DFT results

[an optimally tuned hybrid (PBE-based)] Hf1 S1 Se2 (P21/m, No. 11): short-range HFX fraction αSR (tuned) = 30.0 %, Wannier function spread (tuning orbital) = 2.54 Å²
[band alignment in G0W0 (on r2SCAN's bands)] Ba1 Ge1 S3(100) surface (P21/c, No. 14): ionisation energy of the most stable surface (G₀W₀) = 6.69 eV, one-shot GW electron affinity at the most stable facet = 2.65 eV
[HSE06+D3] F48 Mo7 S1 (Im-3m, No. 229): total magnetic moment per atom = 0.00 Bohr magnetons per atom
[HSE] Bi16 Hg1 O48 Sr7 (P-31m, No. 162): calculated band-gap energy = 2.45 eV
[r2SCAN+D4] Bi1 Cu1 Te2 (Pnma, No. 62), point defect V_Te×, Te-rich growth conditions: E_f = 2.01 eV
[r²SCAN] Ge1 Pr1 Sc1 (I4/mmm, No. 139) (remark: 4f moments left out): max. atomic moment = 0.26 μB, magnetization = 0.15 T, abs((N_↑ − N_↓)/(N_↑ + N_↓)) at EF = 52 %, energy change from FM to the most stable non-FM ordering = 14 meV per magnetic atom [expt.: saturation moment per atom = 0.7833 μB (polycrystal, 2 K, magnetization)]
[r²SCAN] tetragonal double perovskite strontium zinc tungstate(112) surface: surface energy γ = 1.09 J m-2
[HSE] RbPbCl3 (Pnma): calculated band-gap energy = 4.14 eV